Simulation summary

ordered CdS0.125Se0.875 (P3m1) / PBEsol (remark: without LO-TO splitting) / highest zone-center phonon 276 cm⁻¹
Li2NaAuO (lithium sodium gold oxide) (P4/mmm) / SevenNet-l3i5+D3(BJ) (machine-learned potential) / shear modulus (Hill average) 26.69 GPa / Young's modulus (Hill average) 66.57 GPa / elastic constant C11 85.87 GPa / elastic constant C12 45.73 GPa / elastic constant C13 16.42 GPa / elastic constant C33 73.85 GPa
IrCu7 intermetallic (P4/mmm) / PET-OMAD-S (machine-learned potential) (remark: without LO-TO splitting) / highest zone-center phonon 250 cm⁻¹
Cu2Ag2Zn (I4/mmm) / PET-OMat-S (machine-learned potential) / formation energy 0.00 eV per atom
LuCoIrGe2 (lutetium cobalt iridium germanide) (I-4m2) / HISS / calculated band gap 0.00 eV
Hg3MgSe2Te2 (R3m) / optPBE-vdW / volume 33.2 Å³ per atom
Ge3C (Imm2) / LDA / volume 16.4 Å³ per atom
NbPdGeSi (Pmn2_1) / r2SCAN+D3(BJ)-ATM / formation energy -0.28 eV per atom
Ca2AgAl7 (P4mm) / PET-OMAD-S (machine-learned potential) (remark: without LO-TO splitting) / highest zone-center phonon 390 cm⁻¹
AuGaS2 (gold gallium sulfide) (I-42d) / HSE06 / calculated band gap 1.00 eV
MgHfO3 (R-3) / WC (remark: doubtful) / electron effective mass 0.53 electron masses
lead(IV) oxide (PbO2) (C2/m), +3% [010] uniaxial strain / HSE06 / volume 14.7 Å³ per atom; vs observed: unstrained PbO2 (P42/mnm): volume 13.87 Å³/atom (diffraction)
In2GaAl2As5 (indium gallium aluminum arsenide) (I-4m2), at the lattice parameters of In2GaAl2P5 / HSE06 / calculated band gap 1.86 eV
Au2Cu2Sn intermetallic (I4mm) / MACE-MPA-0 (machine-learned potential) (remark: without LO-TO splitting) / highest zone-center phonon 141 cm⁻¹
TiPtAu2 intermetallic (Cmcm) / SevenNet-0 (machine-learned potential) (remark: doubtful: it relaxed to a cell whose proportions differ from the given one's by over 8%) / formation energy -0.54 eV per atom
metallic rhodium (Rh) (P6_3/mmc), under biaxial strain of -2% in the (0001) plane / optB88-vdW / density of states within about 0.2 eV of the Fermi level 1.376 states/eV per atom
Ca2SiGeO6 (Pmc2_1) / LDA / electron effective mass 0.45 electron masses
Hf3Te2 (I4/mmm) / SCAN+rVV10 / volume 24.6 Å³ per atom
MoRuHg (I4mm) / HSE06 / bulk modulus 162 GPa
C15 TiCo2 (Fd-3m), +2% biaxial strain in the (110) plane / PET-MAD-S 1.6 (machine-learned potential) / energy relative to the unstrained cell 10.11 meV/atom / mean in-plane stress, positive in tension 6.582 GPa
Hf2InAlC (hafnium indium aluminum carbide) (P4/mmm) / PET-OMAD-S (machine-learned potential) / bulk modulus 139 GPa
MgAl2GeN4 (I-42m), +1.5% biaxial strain in the (100) plane / SevenNet-0 (machine-learned potential) / energy relative to the unstrained cell 3.397 meV/atom / mean in-plane stress, positive in tension 3.170 GPa
Cs4Cd2Se3S (Cm) / HSE06 / volume 38.4 Å³ per atom
Sn2C3Si3 (Cmm2) / HSE06 (remark: without LO-TO splitting) / highest zone-center phonon 1208 cm⁻¹